First-principles data

LDA gives ZrGa2 (Cmmm) a density of states within about 0.4 eV of the Fermi energy of 0.360 states/eV per atom.

GGA-PBE gives a substitutional Rh dopant in face-centered cubic Ru (substitution level 1/27) a density of states within about 0.4 eV of the Fermi energy of 1.012 states/eV per atom.

GGA-PBE predicts that Pt4Ag4MgPb3 (Pmm2) has a density of states within about 0.4 eV of the Fermi energy of 0.475 states/eV per atom.

LDA gives Hf-site In in Hf2TiSe6 (C2/m) (25% In substitution) a density of states within about 0.4 eV of the Fermi energy of 0.261 states/eV per atom.

GGA-PBEsol predicts that a neutral C vacancy in Ge7C (P3m1) (32-atom cell) has a density of states within about 0.4 eV of the Fermi energy of 0.199 states/eV per atom.

optB86b-vdW gives LiZn3 (P6_3/mmc) a density of states within about 0.4 eV of the Fermi energy of 0.247 states/eV per atom.

GGA-PBEsol predicts that S substituting for N (site 2 of 3) in NbMo3CN3 (P3m1) (1 in 12) has a density of states within about 0.4 eV of the Fermi energy of 0.397 states/eV per atom.

LDA gives Se-site Br in NbWS2Se2 (P-6m2) (25% Br substitution) a density of states within about 0.4 eV of the Fermi energy of 0.235 states/eV per atom.

GGA-PBE gives Ta8C5 (R-3m) a density of states within about 0.4 eV of the Fermi energy of 0.434 states/eV per atom.

LDA gives CaIn2Si2 (P4mm) a density of states within about 0.4 eV of the Fermi energy of 0.200 states/eV per atom.

r²SCAN gives a neutral Nb vacancy (site 2 of 2) in TaNb3N4 (P-6m2) (32-atom cell) a density of states within about 0.4 eV of the Fermi energy of 0.220 states/eV per atom.

RPBE gives a neutral Zr vacancy defect in rock salt ZrC (Fm-3m) (calculated in a cell of 32 atoms) a density of states within about 0.4 eV of the Fermi energy of 0.266 states/eV per atom.

GGA-PBE predicts that Re2CrMoO12 (I4/mmm) has a density of states within about 0.4 eV of the Fermi energy of 0.245 states/eV per atom.

GGA-PBEsol predicts that RuCuAl4 (P4/mmm) has a density of states within about 0.4 eV of the Fermi energy of 0.373 states/eV per atom.

PBE+D3(BJ) predicts that VSeS (P-6m2) has a density of states within about 0.4 eV of the Fermi energy of 0.494 states/eV per atom, a spin polarization near the Fermi level of -14.10 % and a maximum site-projected spin moment of 0.710 μB.

GGA-PBE predicts that Ta-site Ti in TaNbN2 (Pmc2_1) (25% Ti substitution) has a density of states within about 0.4 eV of the Fermi energy of 0.394 states/eV per atom.

r²SCAN gives a neutral La vacancy defect in LaIrIn5 (P4/mmm) (calculated in a cell of 28 atoms) a density of states within about 0.4 eV of the Fermi energy of 0.386 states/eV per atom.

rSCAN gives Ir a density of states within about 0.4 eV of the Fermi energy of 0.913 states/eV per atom.

r²SCAN predicts that the neutral Pd self-interstitial in Pd (calculated in a cell of 27 atoms) (remark: doubtful) has a density of states within about 0.4 eV of the Fermi energy of 1.449 states/eV per atom.

r²SCAN+rVV10 predicts that L12 Fe3Pt (Pm-3m) has a density of states within about 0.4 eV of the Fermi energy of 0.858 states/eV per atom, a spin polarization near the Fermi level of -69.09 % and a maximum site-projected spin moment of 2.967 μB. As measured, it has an ordered moment of 2.7 μB (for Fe).

GGA-PBEsol gives MgZrInC (P-6m2) a density of states within about 0.4 eV of the Fermi energy of 0.294 states/eV per atom.

r²SCAN predicts that CaMg2 (P63/mmc) has a density of states within about 0.4 eV of the Fermi energy of 0.617 states/eV per atom.

GGA-PBE predicts that Pb3C2Ge (P3m1) has a density of states within about 0.4 eV of the Fermi energy of 0.257 states/eV per atom.

PBE+D3(BJ) gives BaPb3 (Pm-3m) a density of states within about 0.4 eV of the Fermi energy of 0.430 states/eV per atom.

LDA gives Co3NiSi8 (Cmmm) a density of states within about 0.4 eV of the Fermi energy of 0.264 states/eV per atom.

LDA predicts that Ru-site Cu (next to 6 Pt and 6 Ru) in Ru2Pt (R32) (substitution level 1/16) has a density of states within about 0.4 eV of the Fermi energy of 1.137 states/eV per atom.

GGA-PBE predicts that a neutral N vacancy defect (site 2 of 2) in Ti5CN4 (R-3m) (calculated in a cell of 40 atoms) has a density of states within about 0.4 eV of the Fermi energy of 0.374 states/eV per atom.

GGA-PBEsol predicts that CoRuCu2Al8 (I4/mmm) has a density of states within about 0.4 eV of the Fermi energy of 0.507 states/eV per atom and a formation energy referenced to the P4/mmm phases of RuCuAl4 and CoCuAl4 of 5.132 meV/atom.

LDA predicts that Zn substituting for Al in Ti2AlC MAX phase (P63/mmc) (25% Zn) has a density of states within about 0.4 eV of the Fermi energy of 0.486 states/eV per atom.

r²SCAN gives Zn substituting for Au (site 2 of 3) in Au5CuSn6 (R-3) (20% Zn) a density of states within about 0.4 eV of the Fermi energy of 0.353 states/eV per atom.

GGA-PBEsol gives a neutral Sn vacancy defect (next to 1 Ge and 3 Sn) in Sn2GeSi (P3m1) (calculated in a cell of 32 atoms) a density of states within about 0.4 eV of the Fermi energy of 0.271 states/eV per atom.

GGA-PBE gives Ni-site Ag in CoPdNi (P3m1) (25% Ag substitution) a density of states within about 0.4 eV of the Fermi energy of 1.156 states/eV per atom, a spin polarization near the Fermi level of -68.03 %, a net μ_spin per cell of 10.23 μB and a maximum site-projected spin moment of 1.887 μB.